trigonal Ga2Ni2ScCa (#164); N12; average volume per atom 17.4 Å³/atom
W3VSi2C6 (P3m1), at 2.5 GPa; DFT (PBEsol); average volume per atom 11.5 Å³/atom
rhombohedral MoTa2HfO6 (#146); PET-OMat-S (machine-learned potential); C11 -15.28 GPa; C12 308.4 GPa; C13 181.0 GPa; C33 245.6 GPa; C44 60.57 GPa
monoclinic Ca2N2S (#15); DFT (PBEsol); softest optical mode frequency at q = 0 (negative if unstable) 92.83 1/cm
tetragonal Al3Cu2Rh (#123); DFT (PBEsol); density of states within about 0.2 eV of the Fermi energy 0.349 states/eV per atom; C11 157.1 GPa; C12 160.8 GPa; C13 132.1 GPa; C33 208.8 GPa; C44 101.0 GPa
trigonal Mg2CaSb2 (#164), under uniaxial strain of +1.5% in the [11-20] direction; PET-OMat-S (machine-learned potential); average volume per atom 29.1 Å³/atom [experimental value: unstrained Mg2CaSb2 (P-3m1): volume = 28.51 Å³/atom (diffraction)]
rhombohedral Au2Pt3 (#166); DFT-LDA (remark: doubtful: it includes the strain energy of another functional's geometry); formation energy from the elements 0.07 eV per atom
rhombohedral Ni3CoTa2 (#166); vdW-DF-C09; density of states within about 0.2 eV of the Fermi energy 1.236 states/eV per atom